Q: What does DFT (PBEsol) give for NaCl-type rubidium bromide (+3% biaxial strain in the (110) plane, other dimensions held)?
A: The computed bandgap energy is 4.09 eV.
As measured, unstrained RbBr (rocksalt, Fm-3m) has a band gap of 7.4 eV.

Task: estimate the DFT (PBEsol) result for NaCl-type barium selenide (+3.6% uniaxial strain along [111]).
Answer: wavenumber of the lowest-lying optical phonon at the Brillouin zone centre (negative if imaginary) 102.1 cm-1, mean high-frequency relative permittivity 5.469 and zero-frequency electronic refractive index (directional average) 2.339
When unstrained BaSe (cubic, Fm-3m) is measured, the refractive index is 2.268 (at 589 nm, 298 K). When unstrained BaSe (rock-salt, Fm-3m) is measured, the electronic permittivity is 4.97.

Q: What does GFN1-xTB (tight binding) give for TiO2(B) [C2/m]?
A: The atomic volume is 10.6 A^3/atom.
Experiment gives TiO2 (P42/mnm) a volume of 10.40 Å³/atom (diffraction).

Task: estimate the DFT-LDA result for ZrHfN2O [Cm] (remark: doubtful: it includes the strain energy of another functional's geometry).
Answer: formation enthalpy -2.72 eV per atom

Task: estimate the LAK result for ScSi2NbO8 [I-4m2] (-3.6% biaxial strain in the (110) plane, other dimensions held).
Answer: computed bandgap energy 3.65 eV

Task: estimate the PBE0@PBE result for cubic zinc telluride (-1% biaxial strain in the (110) plane).
Answer: computed bandgap energy 2.62 eV
In experiments on unstrained ZnTe (cubic, F-43m), the band gap is 2.2 eV (298 K).

Task: estimate the revPBE result for WC-type tantalum nitride (+2.4% uniaxial strain along [1-100]).
Answer: atomic volume 11.2 A^3/atom
In the lab, unstrained TaN (P-6m2) shows a volume of 10.78 Å³/atom (diffraction).

Task: estimate the SevenNet-l3i5 (machine-learned potential) result for TiSnPb2O6 [P4/mmm].
Answer: second-order elastic constant C44 72.42 GPa

Q: What does r2SCAN meta-GGA give for V2Sb3O8 [C2/c]?
A: The largest single-site spin moment (m_max) is 1.500 Bohr magnetons.

Task: estimate the r2SCAN meta-GGA result for VTiO4 [I-4m2].
Answer: electronic DOS in a window of about ±0.2 eV centered on the Fermi energy 0.546 states/eV per atom, spin polarisation in the vicinity of the Fermi level 99.99 % and largest single-site spin moment (m_max) 1.058 Bohr magnetons

Task: estimate the DFT-LDA result for MnCd4S5 [R3m] (-3% biaxial strain in the (0001) plane, other dimensions held).
Answer: magnetization M 0.49 Bohr magnetons per atom

Task: estimate the DFT (PBEsol) result for manganese(II) sulfide [Cmc21] (+1.5% uniaxial strain along [100]) (remark: doubtful).
Answer: directionally averaged hole effective mass (harmonic mean) 1.054 mₑ

Task: estimate the r2SCAN meta-GGA result for ordered Ta0.5Nb0.5N [C2/m].
Answer: shortest Nb–X distance (X in the first shell) 2.190 Å and maximum distance from Nb to its first-shell neighbors 2.373 Å

Q: What does DFT (PBEsol) give for ZnMn2CdTe4 [Pm]?
A: The largest single-site spin moment (m_max) is 4.196 Bohr magnetons.

Task: estimate the DFT (PBEsol) result for Zr2Nb4C3 [P-3m1].
Answer: computed bandgap energy 0.00 eV

Q: What does DFT-LDA give for ReWSSe3 [P3m1]?
A: The electronic DOS in a window of about ±0.2 eV centered on the Fermi energy is 0.464 states/eV per atom.

Q: What does DFT (PBE) give for CoZrSb [F-43m] (on the lattice of ZrCoBi)?
A: The wavenumber of the lowest-lying optical phonon at the Brillouin zone centre (negative if imaginary) is 178.9 cm-1.

Task: estimate the DFT (PBE) result for ordered FeGe0.5Si0.5 [P21] (at 1.5 GPa).
Answer: magnetization M 0.50 Bohr magnetons per atom
As measured, FeGe0.5Si0.5 (alloy, P213) at ambient pressure has a saturation moment per atom of 0.1 μB (polycrystal, spontaneous moment).

Q: What does DFT (PBE) give for a two-dimensional structure of tungsten disulfide (-0.75% biaxial strain in its plane)?
A: The computed minimum direct band gap is 1.935 eV.

Q: What does PET-OMat-S (machine-learned potential) give for rock-salt lithium chloride?
A: The atomic volume is 17.0 A^3/atom.
Experimentally, it has a volume of 17.00 Å³/atom (diffraction).

Task: estimate the HSE06 hybrid DFT result for cubic hafnia [Fm-3m].
Answer: computed minimum direct band gap 5.330 eV
In experiments on HfO2 (phase not stated), the smallest direct gap is 5.9 eV.

Q: What does DFT (PBEsol) give for TaSbO5 [Pm] (-1.5% biaxial strain in the (001) plane)?
A: The maximum distance from Ta to its first-shell neighbors is 2.212 Å and the ε_⊥ (normal to the (001) plane) is 0.581 %.

Task: estimate the rSCAN result for Ag3NO4 [P-43n] (remark: doubtful: it includes the strain energy of another functional's geometry).
Answer: formation enthalpy -0.08 eV per atom

Task: estimate the DFT (PBEsol) result for ordered Mg0.5Zn0.5O [R-3m].
Answer: atomic volume 9.5 A^3/atom

Q: What does PBE0@PBE give for Hf2ZrSiO8 [I-4m2]?
A: The computed minimum direct band gap is 6.796 eV.

Q: What does r2SCAN meta-GGA give for Ce2YLuO6 [Pm]?
A: The largest single-site spin moment (m_max) is 0.959 Bohr magnetons.

Q: What does optB88-vdW give for zinc-blende indium nitride?
A: The polycrystalline shear modulus in the Voigt-Reuss-Hill approximation is 48.49 GPa, the VRH-averaged elastic modulus E is 127.1 GPa, the second-order elastic constant C11 is 147.6 GPa, the second-order elastic constant C12 is 93.62 GPa, the second-order elastic constant C44 is 71.75 GPa and the Hill-averaged Poisson ratio is 0.310.

Q: What does r2SCAN+rVV10 give for WSnS3Se [P3m1]?
A: The electronic DOS in a window of about ±0.2 eV centered on the Fermi energy is 0.196 states/eV per atom.

Q: What does MACE-MPA-0 (machine-learned potential) give for Cu2CdO3 [P3m1]?
A: The atomic volume is 13.2 A^3/atom.

Q: What does HSEsol give for cesium cadmium fluoride [Pm-3m]?
A: The computed bandgap energy is 5.38 eV.

Task: estimate the PBE+D3(BJ) result for alpha-tin [Fd-3m] (+0.8% uniaxial strain along [001]) (remark: without LO-TO splitting).
Answer: highest Γ-point phonon frequency 180 cm-1
When Sn (alpha-Sn, diamond structure, Fd-3m) is measured, the highest zone-centre phonon is 197 cm⁻¹ (film, Raman spectroscopy).

Q: What does DFT (PBEsol) give for B3PAs2 [Imm2] (+0.8% biaxial strain in the (100) plane) (remark: without LO-TO splitting)?
A: The highest Γ-point phonon frequency is 759 cm-1.